Within r2SCAN meta-GGA, a neutral Si-site vacancy (site 5 of 10) in TiCoPd3Si10 [Cm] (45 atoms per supercell) is found to have a density of states within about 0.4 eV of the Fermi energy of 0.388 states/eV per atom.
MnNiCo2Pd12 [I4/mmm] was studied in SevenNet-l3i5 (machine-learned potential), where its polycrystalline transverse sound velocity equals 2.383 km s⁻¹ and its Debye temperature from elastic constants equals 324.6 K.
the (010) Fe3PtPdNi surface [Amm2] (film thickness 7.4 Å) was studied in DFT (PBEsol), where its magnetic moment per atom equals 1.68 μB/atom.
ordered WSi0.5Ge1.5 [Amm2] was studied in PET-MAD-S 1.6 (machine-learned potential), where its bulk modulus equals 182 GPa.
the (11-20) CdSnPAs surface [R3m] (film thickness 8.5 Å) was studied in DFT (PBEsol), where its average nearest-neighbor distance ⟨d_NN⟩ equals 2.544 angstrom, its slab thickness d between the centres of the outermost atoms equals 7.540 angstrom and its smallest interatomic separation equals 2.515 angstrom.
When bulk PdSe2 (layered pentagonal, Pbca) is measured, the band gap is 0.49 eV (300 K, photoconductor spectral response). Within r2SCAN meta-GGA, the (010) pyrite palladium diselenide surface (film thickness 12.5 Å) is found to have a computed E_gap of 0.00 eV.
Within DFT (PBE), the (001) surface of In2WO6 [P42/mnm] (9.6 Å film) is found to have an electron affinity (EA) of 3.53 eV.
An atomically thin sheet of GST-124 (GeSb2Te4) [R3m] (1L) was studied in vdW-DF-cx, where its cleaving energy equals 0.44 J/m2.
Na2LiN3O6 [Imm2] was studied in r2SCAN meta-GGA (remark: doubtful: it includes the strain energy of another functional's geometry), where its formation energy per atom equals -0.95 eV atom⁻¹.
the (110) RuCoSi4 surface [C2/m] (film thickness 10.7 Å) was studied in DFT (PBE) (remark: doubtful: it includes the strain energy of another functional's geometry), where its surface energy per unit area equals 1.73 J/m2.
dihafnium sulfide (Hf2S) [P6_3/mmc] was studied in vdW-DF-cx, where its density of states within about 0.2 eV of the Fermi energy equals 0.429 states/eV per atom.
Within DFT (PBEsol), ReRu [R-3m] is found to have a density of states within about 0.2 eV of the Fermi energy of 0.975 states/eV per atom and a ⟨v_F⟩ of 5.647 10⁵ m/s.
Within r2SCAN meta-GGA, a Ge-on-Sb substitution in chalcopyrite zinc tin antimonide (on 1 of 16 sublattice sites) (remark: doubtful: the k-mesh, or the interpolation on it, may be too coarse) is found to have a lattice constant a of 6.321 angstrom and a c-axis lattice parameter of 12.47 angstrom.
Within DFT (PBEsol), a Ni-on-Co substitution in TiMoCo [Ima2] (on 1 of 8 sublattice sites) is found to have a lattice constant a of 4.788 angstrom, a b of 5.846 angstrom, a c-axis lattice parameter of 5.891 angstrom, a mean distance between the dopant and its 10 nearest neighbours of 2.498 angstrom and a ΔV_atom/V_atom of 0.151 %.
SnGeO4 [P21/c] was studied in HSE06@PBE, where its computed E_gap equals 2.44 eV.
CsKH2F4 [I422] was studied in DFT (PBE), where its reciprocal of the direction-averaged inverse hole effective mass equals 2.987 m_e.